- PbSrTeO$_{6}$ in P312, trigonal: r²SCAN enthalpy of formation -1.70 eV atom⁻¹
- Mn$_{3}$Co in P4/nmm, tetragonal: HSE06 (remark: doubtful: the cell isn't fully relaxed) enthalpy of formation 0.09 eV atom⁻¹
- PtZr$_{6}$Se$_{2}$ in P$\bar{6}$2m, hexagonal: PBEsol enthalpy of formation -0.90 eV atom⁻¹
- K$_{3}$CsCl$_{8}$F$_{4}$ in I4/mmm, tetragonal: PBEsol (remark: doubtful) directional harmonic mean hole mass ⟨1/m$_{h}$*⟩⁻¹ 2.224 m_e
- PtNi$_{4}$Ti$_{5}$ in P4/mmm, tetragonal: PET-OMat-S (machine-learned potential) elastic modulus C$_{44}$ 55.47 GPa, VRH Poisson's ratio 0.420
- AuYBa$_{2}$O$_{6}$ in Fm$\bar{3}$m, cubic: r²SCAN lattice parameter a 8.388 Å, mass density 7.389 g/cm³, mean nearest-neighbor separation 2.210 Å
- SiAsS$_{3}$ in C2/m, monoclinic: B3PW91 theoretical lowest direct band-gap energy E$_{dir}$ 2.844 eV, median energy of optical transitions 5.429 eV
- MoO3-II in P21/m, +1.5% shear strain between [100] and [010]: r²SCAN lowest photon energy hν with α ≥ 10 μm⁻¹ 3.384 eV, reflectivity at 589 nm 20.51 %, n at 589 nm 2.656, extinction coefficient κ (λ = 589 nm) 0.000, n at 193 nm 1.597, extinction coefficient κ (λ = 193 nm) 1.304 [experiment: unstrained MoO3 (Pnma): refractive index = 2.3]
- CH6BF4N3 in R3m: HSE06+D3 (remark: without LO-TO splitting) highest optical phonon frequency at Γ 3669 1/cm
- CaScAgTe3 (calcium scandium silver telluride) in Cmcm, no. 63, lattice fixed to that of SrScAgTe3: r²SCAN theoretical band gap 0.72 eV
- orpiment (As$_{2}$S$_{3}$), under uniaxial strain of -1.2% in the [001] direction: evGW0@r2SCAN theoretical band gap 2.88 eV [experiment: unstrained As2S3 (monoclinic, P21/c): band gap = 2.5 eV]
- Sc$_{2}$CsRbS$_{4}$ in P$\bar{6}$m2, hexagonal: TM electron effective mass m* 0.59 m_e
- Na$_{6}$AsPS$_{8}$ in Pm, monoclinic, under uniaxial strain of -2% in the [001] direction: SG4 (remark: doubtful) electron effective mass m* 2.39 m_e
- Ti$_{5}$Ge$_{3}$Se in P6$_{3}$/mcm, hexagonal: PBEsol N(E) within ~0.4 eV of E$_{F}$ 0.582 states/eV per atom
- B$_{6}$N$_{5}$Sb in Cm, monoclinic: GFN1-xTB (tight binding) mean atomic volume 8.5 Å³/atom
- Y$_{3}$Te$_{2}$Se$_{2}$ in C2/m, monoclinic: PBEsol (remark: without LO-TO splitting) highest optical phonon frequency at Γ 201 1/cm
- ScInO3 in P63/mmc: LDA enthalpy of formation -2.80 eV atom⁻¹
- Fe$_{2}$MnNb$_{3}$ in P4/mmm, tetragonal: PBEsol spin polarization near the Fermi level 49.40 %, Hill-averaged shear modulus G$_{H}$ 71.06 GPa, Hill-averaged Young's modulus 192.9 GPa, elastic modulus C$_{11}$ 356.4 GPa, elastic modulus C$_{12}$ 155.3 GPa, elastic modulus C$_{13}$ 168.3 GPa
- C$_{26}$H$_{18}$N$_{4}$Ni in Cmc2$_{1}$, orthorhombic, under 4 GPa: revPBE0 (remark: doubtful: the k-mesh, or the interpolation on it, may be too coarse) theoretical lowest direct band-gap energy E$_{dir}$ 2.440 eV
- stannite SnCoCu$_{2}$Se$_{4}$: LDA magnetization M 0.34 μ_B/atom
- wurtzite ZnTe in P63mc: PBEsol lattice parameter a 4.280 Å, length of lattice vector c 7.046 Å, mass density 5.732 g/cm³, mean nearest-neighbor separation 2.627 Å [experiment: a = 4.31, c = 7.09 Å (hexagonal high-temperature form, high-temperature form, above 430 C); ZnTe (zincblende, F-43m): density = 5.64 g/cm³]
- Cd$_{3}$MgSTe$_{3}$ in R3m, rhombohedral: r²SCAN electron effective mass m* 0.15 m_e
- AgTi in Pm$\bar{3}$m, cubic: r²SCAN enthalpy of formation 0.11 eV atom⁻¹ [experiment: AgTi (P4/nmm): formation enthalpy = -3.199 kJ/mol (powder, direct synthesis calorimetry)]
- CoTaSi in F$\bar{4}$3m, cubic: r2SCAN+rVV10 (remark: doubtful) directional harmonic mean hole mass ⟨1/m$_{h}$*⟩⁻¹ 0.671 m_e
- MoCo4Ga3 in I4/mmm: WC magnetization M 0.39 μ_B/atom
- Fe$_{2}$TaSc$_{2}$ in Cmmm, orthorhombic: PBEsol N(E) within ~0.2 eV of E$_{F}$ 0.635 states/eV per atom
- In2AlN3 in P3m1, +1.5% uniaxial strain along [0001]: LAK theoretical band gap 0.82 eV
- ZnNi$_{2}$ in Immm, orthorhombic: LDA enthalpy of formation -0.17 eV atom⁻¹
- Pb5HgS4Se2 in P-6m2: r²SCAN mean atomic volume 32.5 Å³/atom
- Sn$_{2}$TaS$_{2}$Se$_{4}$ in Cm, monoclinic: LDA enthalpy of formation -0.54 eV atom⁻¹
- B2 TiRu in Pm-3m, -0.5% uniaxial strain along [111]: WC N(E) within ~0.2 eV of E$_{F}$ 0.265 states/eV per atom, average electron speed at the Fermi level 6.702 10⁵ m/s, elastic strain energy 0.253 meV per atom, uniaxial stress σ (positive in tension) -1.209 GPa
- InNiLi$_{2}$ in F$\bar{4}$3m, cubic: r²SCAN mean atomic volume 14.6 Å³/atom